DFT results

compound; symmetry; system; theory; remark; result; experiment
perovskite barium metastannate; -; -; GGA-PBEsol; -; K0 151 GPa; bulk modulus 145.87 GPa (cubic, ceramic, 298 K, about 95% dense, derived from measured E and G)
WAl2O6; P42/mnm; Ta_W center, sublattice concentration 1/4; HSE; doubtful: it includes the strain energy of another functional's geometry; substitution energy E_sub -0.33 eV; -
Nb2SrBa3O9; P-3m1; Cu_Nb center, sublattice concentration 1/4; PET-OMat-S (machine-learned potential); -; substitution energy E_sub 10.15 eV; -
La4Si3; I-43d; Ca_La center, x_Ca = 6.25%; r²SCAN; doubtful; electronic DOS in a window of about ±0.4 eV centered on the Fermi energy 0.559 states/eV per atom; -
L12 GaFe3; -; Pd_Fe center, sublattice concentration 1/24; MACE-MPA-0 (machine-learned potential); -; substitution energy E_sub -0.08 eV; -
Al5FeSc; P4/mmm; -; GGA-PBEsol; doubtful: the average over energy may be far from the value at the Fermi level itself, and can even change the other way; electronic DOS in a window of about ±0.4 eV centered on the Fermi energy 0.442 states/eV per atom; -
Al8Rh2Ti; Immm; -; HSE; -; electronic DOS in a window of about ±0.4 eV centered on the Fermi energy 0.256 states/eV per atom; -
GaMg3; Pm-3m; -; v2-sregTM; -; "electronic DOS in a window of about ±0.2 eV centered on the Fermi energy 0.389 states/eV per atom; avg. Fermi velocity vF 10.07 10⁵ m/s"; -
linzhiite (iron disilicide); -; Re_Fe center, sublattice concentration 1/8; HSE; -; electronic DOS in a window of about ±0.4 eV centered on the Fermi energy 0.098 states/eV per atom; -
(100) InCu3Se4 surface; I-42m; 8.4 Å slab; HISS; -; electronic DOS in a window of about ±0.2 eV centered on the Fermi energy 0.396 states/eV per atom; -
Ru3Ni5; Amm2; -; DFT-LDA; -; electronic DOS in a window of about ±0.4 eV centered on the Fermi energy 1.577 states/eV per atom; -
(110) InTl4Br5 surface; I4/m; 22.0 Å slab; r²SCAN; -; electron affinity (EA) 2.81 eV; -
GaAlTa16; C2/m; -; BEEF-vdW; doubtful: it includes the strain energy of another functional's geometry; ΔH_mix relative to Ta8Al (I4/mmm) and Ta8Ga (I4/mmm) 0.798 meV/atom; -
(100) SnNi6TeSe surface; I4mm; 3.7 Å slab; DFT-LDA; -; theoretical Eg 0.00 eV; -
(11-20) NiSrTeO6 surface; P312; 7.5 Å slab; HSE; doubtful: the cells may be in different spin or electronic states, so their differences needn't come from the stated change; electron affinity (EA) 5.37 eV; -
zircon-type holmium vanadate; -; v_Ho^× center, 36 atoms/cell; HSE; -; "theoretical maximum gap around the Fermi energy 1.072 eV; theoretical E_LUMO − E_HOMO 0.458 eV; total spin magnetic moment of the cell 23 μB; maximum site-projected spin moment 4.410 μB"; undoped HoVO4 (I41/amd): band gap 3.79 eV (optical absorption)
BiSb3Se4Te2; Cm; sheet, 2-layer slab; r2SCAN+D3(BJ); -; "mean NN distance 2.822 Å; vertical height h between the lowest and highest atoms 17.22 Å; mean interlayer d-spacing 9.986 Å"; -
K2Y4Cu4Se9; C2/m; neutral Cu vacancy (5-fold site), 38-atom cell; HSE; -; "theoretical maximum gap around the Fermi energy 1.516 eV; theoretical E_LUMO − E_HOMO 0.000 eV"; -
B11 TiAu; P4/nmm; Ca substituting for Ti, 1 in 16; HSE; -; electronic DOS in a window of about ±0.4 eV centered on the Fermi energy 0.453 states/eV per atom; -
CsPdO6I; P312; (11-20) surface, 10.3 Å film; r²SCAN; -; surface formation energy 1.04 J m⁻²; -
Si6Ge5Sn; Pm; B_Si center (site 4 of 6), sublattice concentration 1/24; r²SCAN; -; substitution energy E_sub 0.85 eV; -
(100) VCuK2S4 surface; Fddd; 5.3 Å slab; r²SCAN; -; net spin moment 0.12 μB/atom; -
Mo2Cr; P-3m1; (0001) surface, 5.3 Å film; DFT-LDA; -; electronic DOS in a window of about ±0.2 eV centered on the Fermi energy 1.169 states/eV per atom; -
Ir4ZrCaSi4; P4/mmm; Pd_Ir center, sublattice concentration 1/12; PET-MAD-S 1.6 (machine-learned potential); -; substitution energy E_sub 0.68 eV; -
Cu2V2O7; Fdd2; (010) surface, 10.2 Å film; r2SCAN+D3(BJ); not the ground state; electron affinity (EA) 6.24 eV; -
In5AlP4Sb2; P3m1; As substituting for Sb (site 1 of 2), 1 in 6; r²SCAN; -; theoretical E_LUMO − E_HOMO 0.000 eV; -
Ba3NbFe2O9; P-3m1; -; r2SCAN+rVV10; -; maximum site-projected spin moment 3.748 μB; -
(11-20) Al2PtCa surface; R3m; 6.5 Å slab; r²SCAN; -; vacuum work function 3.58 eV; -
In4Y2O9; Cm; -; r²SCAN; -; E_form -2.49 eV per atom; -
(100) Cu5Mg surface; C2/m; 3.9 Å slab; WC; doubtful: it includes the strain energy of another functional's geometry; surface formation energy 2.21 J m⁻²; -
palladium ditelluride; P-3m1; P_Te center, sublattice concentration 1/18; GGA-PBEsol; -; substitution energy E_sub 0.80 eV; -
Mg3TiNi4; P4/mmm; Ag substituting for Ni (9-fold site), 1 in 16; r²SCAN; -; electronic DOS in a window of about ±0.4 eV centered on the Fermi energy 0.591 states/eV per atom; -